First-principles data

Task: estimate the r²SCAN+SOC result for the (11-20) surface of LuAgSn (P63mc) (9.2 Å film) (remark: doubtful: it includes the strain energy of another functional's geometry).
Answer: surface energy 1.22 J m⁻²

Q: What does GGA-PBEsol give for the (100) surface plane of ZrMnGe (I4/mmm) (11.3 Å thick film)?
A: The surface energy is 2.28 J m⁻².

Q: What does HSE give for K2PbZrSe4 (P2/m)?
A: The calculated max. energy gap near E_F is 0.983 eV and the calculated gap between the highest occupied and lowest unoccupied levels is 0.983 eV.

Task: estimate the mBEEF result for La5AgSn2 (I4/mmm).
Answer: DOS near E_F (about ±0.4 eV) 1.043 states/eV per atom

Task: estimate the HSE result for Ca2LaYGa4Si3Ge (Cm).
Answer: mean atomic volume 21.9 Å³ per atom

Q: What does GGA-PBEsol give for a copper-on-silver substitution (Cu_Ag) (next to 6 Ag and 6 Pt) in Pt2Ag3 (R-3m) (1/21 substitution)?
A: The DOS near E_F (about ±0.4 eV) is 0.396 states/eV per atom.

Task: estimate the HSE result for Co substituting for Sb in rhombohedral Sb2Te3 (R-3m) (1 in 14).
Answer: calculated max. energy gap near E_F 0.640 eV and calculated gap between the highest occupied and lowest unoccupied levels 0.640 eV
Experiment gives undoped Sb2Te3 (R-3m) a band gap of 0.3 eV (300 K).

Q: What does LDA+U give for a (100)-oriented slab of Pb2SnS3 (~8 Å slab cut parallel to {110} of the cubic parent structure, with Hg occupying the outermost Pb sites)?
A: The calculated E_gap is 0.31 eV.

Q: What does r²SCAN give for the (100) surface plane of SrZn2P2 (I4/mmm) (11.7 Å thick film)?
A: The IP is 3.86 eV.
Measurements on SrZn2P2 (P-3m1) find an ionisation energy of 5 eV (powder, photoelectron yield spectroscopy).

Q: What does r²SCAN give for Hg substituting for Zn in Sr2RuZnO6 (C2/m) (1 in 4)?
A: The unit-cell parameter a is 9.686 Å, the b-axis length is 5.597 Å, the cell parameter along the c axis is 5.696 Å, the average nearest-neighbor distance at the 6-coordinate dopant site is 2.220 Å and the change in cell volume per atom is 3.046 %.

Task: estimate the GGA-PBEsol result for a neutral manganese interstitial (Mn_i) in K2H2MnOF5 (P21/m) (44-atom supercell, referenced to the pure elements) (remark: not the ground state; doubtful).
Answer: energy of formation 1.08 eV

Q: What does GGA-PBEsol give for Mg2Cd2Se3Te (R3m)?
A: The directional harmonic mean hole mass ⟨1/m_h*⟩⁻¹ is 0.284 m0, the polycrystalline shear modulus in the Voigt-Reuss-Hill approximation is 14.37 GPa, the Hill-averaged Young's modulus is 39.03 GPa, the elastic tensor component C11 is 70.91 GPa and the elastic tensor component C12 is 36.69 GPa.

Q: What does HSE give for a neutral missing oxygen atom (v_O) (5-fold site) in Sc4O5 (I4/m) (in the scandium-rich limit, using a cell of 36 atoms) (remark: doubtful: it includes the strain energy of another functional's geometry)?
A: The energy of formation is 0.60 eV.

Q: What does HSE give for the (001) surface plane of Lu2Te3 (lutetium(III) telluride) (Fddd) (6.3 Å thick film)?
A: The electron affinity χ is 3.38 eV.

Q: What does GGA-PBEsol give for a neutral missing indium atom (v_In) in CaInGe (P63/mmc) (36-atom simulation cell)?
A: The DOS near E_F (about ±0.4 eV) is 0.241 states/eV per atom.

Task: estimate the PET-OMAD-S (machine-learned potential) result for a neutral Au-on-Zr antisite in MgZrAu6 (C2/m) (32-atom cell, from the pure elements).
Answer: energy of formation 2.17 eV